{"formula": "KF", "sg": "Fm-3m", "xc": "rVV10", "TO phonon wavenumber at the Brillouin zone centre [cm^-1]": 200, "measured": "zone-centre TO phonon 190 cm⁻¹ (cubic)"}
{"formula": "KAg2SbS3", "sg": "P-1", "xc": "optB86b-vdW", "ΔH_f [eV atom⁻¹]": -0.5}
{"formula": "A15 vanadium-gallium", "xc": "vdW-DF2", "longitudinal velocity of sound [km/s]": 4.99, "transverse sound speed c_T [km/s]": 0.999, "θ_D [K]": 109, "measured": "Debye temperature 310 K (A15, calorimetric)"}
{"formula": "Heusler Rh2MnGe", "sg": "Fm-3m", "xc": "r2SCAN+D3", "ΔH_f [eV atom⁻¹]": -0.6}
{"formula": "D8m pentamolybdenum trisilicide", "xc": "r2SCAN-L", "ΔH_f [eV atom⁻¹]": -0.3, "measured": "formation enthalpy -0.40112 eV/atom (298 K)"}
{"formula": "ceria (CeO2)", "sg": "Fm-3m", "xc": "r2SCAN+D4", "second-order elastic constant C33 [GPa]": 368, "second-order elastic constant C44 [GPa]": 57.1, "second-order elastic constant C66 [GPa]": 57.1, "measured": "C44 60 GPa (Brillouin scattering)"}
{"formula": "BaFe2Se3", "sg": "Pnma", "xc": "PBE+D3", "cell volume per atom [Å³/atom]": 24, "measured": "volume 24.50 Å³/atom (5 K, diffraction)"}
{"formula": "BaIn2O4", "sg": "P2_1/c", "xc": "HSEsol", "unit cell dimension a [Å]": 10.323, "unit-cell parameter b [Å]": 5.784, "unit-cell parameter c [Å]": 14.310, "interaxial angle β [degrees]": 110.06}
{"formula": "chalcopyrite zinc silicon arsenide", "xc": "DFT-HSE06", "remark": "of the electrons alone, at long wavelengths", "optical index n": 3.21, "Δn": 0.0240, "measured": "refractive index 3.19 (chalcopyrite, at 10600 nm)"}
{"formula": "ScSI", "sg": "Pmmn", "xc": "DFT-PBEsol", "unit cell dimension a [Å]": 3.854, "unit-cell parameter b [Å]": 5.044, "unit-cell parameter c [Å]": 9.065}
{"formula": "NaV2O4", "sg": "C2/c", "xc": "LAK", "spin contribution to the V magnetic moment [Bohr magnetons]": 1.17}
{"formula": "FeB-type lanthanum monosilicide", "sg": "Pnma", "xc": "SCAN", "net magnetization [μB per atom]": 0.2}
{"formula": "GdScS3", "sg": "Pnma", "xc": "PBE+D3", "spin contribution to the Gd magnetic moment [Bohr magnetons]": 6.89}
{"formula": "PtSe2", "sg": "P-3m1", "xc": "PBE0", "remark": "it relaxed far from the starting structure", "unit cell dimension a [Å]": 3.694, "unit-cell parameter c [Å]": 6.632, "measured": "a = 3.732, c = 5.072 Å (CdI2 type)"}
{"formula": "fluorite-type lutetium dihydride", "sg": "Fm-3m", "xc": "DFT-HSE06", "ΔH_f [eV atom⁻¹]": -0.7, "measured": "formation enthalpy -208 kJ/mol"}
{"formula": "cesium metavanadate", "sg": "Pbcm", "xc": "DFT-PBE", "remark": "it relaxed far from the starting structure", "unit cell dimension a [Å]": 5.952, "unit-cell parameter b [Å]": 13.405, "unit-cell parameter c [Å]": 5.743, "measured": "a = 5.393, b = 12.249, c = 5.786 Å (diffraction, on the paper's own axes)"}
{"formula": "rock-salt barium selenide", "sg": "Fm-3m", "xc": "revPBE+D3", "ω_max(Γ) with LO-TO splitting [cm^-1]": 172, "longitudinal optical phonon frequency at the Γ point [cm^-1]": 172, "measured": "zone-centre LO phonon 156 cm⁻¹"}
{"formula": "2-manganese tetraphosphide", "xc": "DFT-HSE06", "unit cell dimension a [Å]": 5.070, "unit-cell parameter b [Å]": 5.783, "unit-cell parameter c [Å]": 5.827, "unit cell angle ∠(b, c) [degrees]": 107.44, "interaxial angle β [degrees]": 115.95, "unit-cell parameter γ [degrees]": 93.79, "measured": "a = 5.861, b = 5.104, c = 5.836 Å (diffraction, on the paper's own axes)"}
{"formula": "orthorhombic tin selenide", "sg": "Pnma", "xc": "DFT (LDA)", "unit cell dimension a [Å]": 11.319, "unit-cell parameter b [Å]": 4.117, "unit-cell parameter c [Å]": 4.315, "measured": "a = 11.501, b = 4.153, c = 4.445 Å (orthorhombic Pnma layered, 295 K, earlier experimental crystal structure, on the paper's own axes)"}
{"formula": "potassium lead chloride", "sg": "P2_1/c", "xc": "BLYP", "isotropic shear modulus [GPa]": 4.84, "isotropic Young's modulus [GPa]": 12.2, "Poisson coefficient ν in the isotropic approximation": 0.261, "second-order elastic constant C11 [GPa]": 7.0, "second-order elastic constant C12 [GPa]": 4.9, "second-order elastic constant C13 [GPa]": 6.9, "measured": "shear modulus 11.1 GPa (G55, approximate), Young's modulus 27 GPa (single crystal, E3, along axis 3, approximate)"}
{"formula": "fcc gold", "xc": "BEEF-vdW", "cell volume per atom [Å³/atom]": 19, "measured": "volume 16.96 Å³/atom (diffraction)"}
{"formula": "B4 zinc oxide", "xc": "DFT-PBE", "calculated band-gap energy [eV]": 0.7, "measured": "band gap 3.2 eV (300 K)"}
{"formula": "C15 ZrMo2", "sg": "Fd-3m", "xc": "rev-vdW-DF2", "unit cell dimension a [Å]": 7.570, "measured": "a = 7.58 Å (diffraction)"}
{"formula": "orthorhombic potassium thioantimonate", "xc": "r2SCANh", "remark": "the highest polar mode's", "TO phonon wavenumber at the Brillouin zone centre [cm^-1]": 383}